GeTe (No. 225) (fixed MnTe cell) was studied in r2SCAN, where its N(E_F) equals 0.012 states/eV per atom, its Hill shear modulus equals 49.86 GPa, its Young's modulus E in the Hill approximation equals 118.6 GPa, its elastic tensor component C11 equals 193.1 GPa, its elastic tensor component C12 equals -0.98 GPa and its elastic tensor component C44 equals 30.83 GPa. Experiment gives unstrained GeTe (R3m) a shear modulus of 20 GPa (resonant ultrasound spectroscopy at room temperature) and a Young's modulus of 50.9 GPa (resonant ultrasound spectroscopy at room temperature).